(100) As4 La1 Sr2 Ta1 surface [C2/m], 14.3 Å thick film | PBE | specific surface energy: 1.07 J/m^2
In3Al2As5 [Imm2] | PBEsol | density: 4.966 g cm⁻³ | mean distance to the closest neighbouring atom: 2.509 Å | unit-cell edge length a: 4.185 Å | lattice constant b: 20.90 Å | lattice constant c: 5.910 Å | average distance between Al and its 4 nearest neighbours: 2.471 Å
MgAl2H8 [P-3m1], sheet, 3 layers | PET-MAD-S 1.6+D3(BJ) (machine-learned potential) | cleavage energy: 0.43 J/m^2
(110) L10 NiZn surface, 9.6 Å thick film | PBE | mean distance to the closest neighbouring atom: 2.489 Å | slab thickness between the outermost nuclei: 7.860 Å | shortest interatomic distance: 2.440 Å
I2 Te2 Th1 [C2/m] | r2SCAN+D3(BJ) | volume: 40.4 Å3/atom; vs observed: volume 39.44 Å³/atom (diffraction)
Ga2 N6 Sc3 Y1 [Pmm2] | RPBE (remark: doubtful: it includes the strain energy of another functional's geometry) | ΔH_f: -1.19 eV per atom
(112̄0) wurtzite Si₀.₅Ge₀.₅ surface, 7.9 Å film with H-terminated surfaces | SevenNet-l3i5 (machine-learned potential) | surface energy γ relative to the bulk crystal and gas-phase H₂: 0.261 J/m^2
CdZnS2 [Pm], neutral Zn-on-S antisite (site 5 of 6), 24-atom cell, from the pure elements | MACE-MPA-0 (machine-learned potential) | defect formation energy: 3.49 eV